| crystal | space group | case | functional | remark | result | experimental value |
|---|---|---|---|---|---|---|
| La22GdThO32Cl8 | P4mm | - | HSE06 | - | computed Eg 1.41 eV | - |
| Mn9Ag2Al5 | P4/mmm | - | r2SCAN | the magnetic order is undecided | net magnetic moment μ 0.00 Bohr magnetons per atom | - |
| SrZnO2 | Pnma | - | DD-RSH-CAM with spin-orbit coupling | - | computed difference between the lowest direct and fundamental band gaps (E_dir − Eg) in DD-RSH-CAM 0.00 eV | - |
| Si4N5 | C2/m | - | r2SCAN | - | modulus of rigidity (G) 110 GPa; E 279 GPa | - |
| LiMgAs | F-43m | - | G0W0 from r²SCAN (with r²SCAN's spin-orbit coupling added) | - | computed min. direct gap (G0W0, incl. SOC) 2.95 eV; computed energy of the minimum direct gap above Eg in G₀W₀ with SO coupling 0.50 eV | - |
| Sc3Ta2S10 | C2/m | - | r²SCAN+D4 | - | layer exfoliation energy 19.2 meV Å⁻² | - |
| pyrite-type PtN2 | - | - | r²SCAN+rVV10 | - | cell volume per atom 9.3 Å³/atom | - |
| Ga16RhSn6SbO40 | P1 | - | r²SCANh | - | computed Eg 2.01 eV | - |
| PbBi3Ge5O14(AsO4) | P1 | - | r²SCANh | - | computed Eg (direct) 4.06 eV; computed electronic band gap Eg with SOC included 3.87 eV; ΔE vs. competing phases 43 meV/atom | - |
| ZnAl2O4 spinel | Fd-3m | - | G0W0 with the Bethe-Salpeter equation (from r²SCAN) | - | computed optical band gap (G0W0-BSE) 6.75 eV; lowest G₀W₀-BSE excitation energy at Q = 0 6.77 eV; computed binding energy of the exciton associated with the optical gap 0.44 eV | - |
| Ca10(AsO4)6(O2) | P-3 | start: r²SCAN | G0W0 from r²SCAN | - | minimum direct band gap Eg (G0W0 on r2SCAN) 5.75 eV; direct QP gap minus fundamental QP gap (G_0W_0 from r2SCAN) 0.00 eV | - |
| MoSb2O8 | P-1 | - | r2SCAN | - | computed Eg 0.93 eV | - |
| LaB3O6 | C2/c | - | HSE06 | - | computed Eg 7.34 eV | - |
| La6Ga2Ge (0001) | P-62m | - | r2SCAN | - | specific surface energy 0.84 J m⁻² | - |
| Cr2W2O9 | R-3c | - | r²SCAN+U | - | net magnetic moment μ 0.00 Bohr magnetons per atom | - |
| CsTi24N27 | P-31m | - | r2SCAN | - | theoretical density 4.79 g/cm3; ΔE vs. competing phases 35 meV/atom; cohesive energy of the solid 6.46 eV per atom; Fermi-level density of states 0.25 per eV per atom | - |
| CsVTeO6 | Ima2 | - | r2SCAN | - | net magnetic moment μ 0.00 Bohr magnetons per atom | - |
| Ba3InS4Cl | I4/mcm | - | r²SCAN+rVV10 | - | cell volume per atom 27.9 Å³/atom | volume 27.93 Å³/atom (296 K, diffraction) |
| SrThO3 | R3c | (11-20) surface | r2SCAN | - | valence band maximum below the vacuum level 4.88 eV | - |
| Nb5Sn4 (1 1 0) | I4/m | slab: large | RPBE | relaxed again to a volume 9% larger than its try's | H adsorption energy (RPBE) -0.25 eV; RPBE-calculated adsorption energy E_ads for OH -0.62 eV; E_ads(H) − E_ads(OH) (RPBE) 0.37 eV | - |
| BaLa24As23 | I4/mmm | - | r²SCAN+rVV10 | - | theoretical density 6.84 g/cm3; ΔE vs. competing phases 307 meV/atom; cohesive energy of the solid 5.08 eV per atom; Fermi-level density of states 0.42 per eV per atom | - |
| Bi6UO12 | R-3 | - | r2SCAN | - | cell volume per atom 16.4 Å³/atom | - |
| KLiO | P4/nmm | - | HSE06 | - | ΔE vs. competing phases 29 meV/atom | - |
| Ag2In6Ga2As7Te3 | C2 | - | r2SCAN | - | compression modulus 54 GPa | - |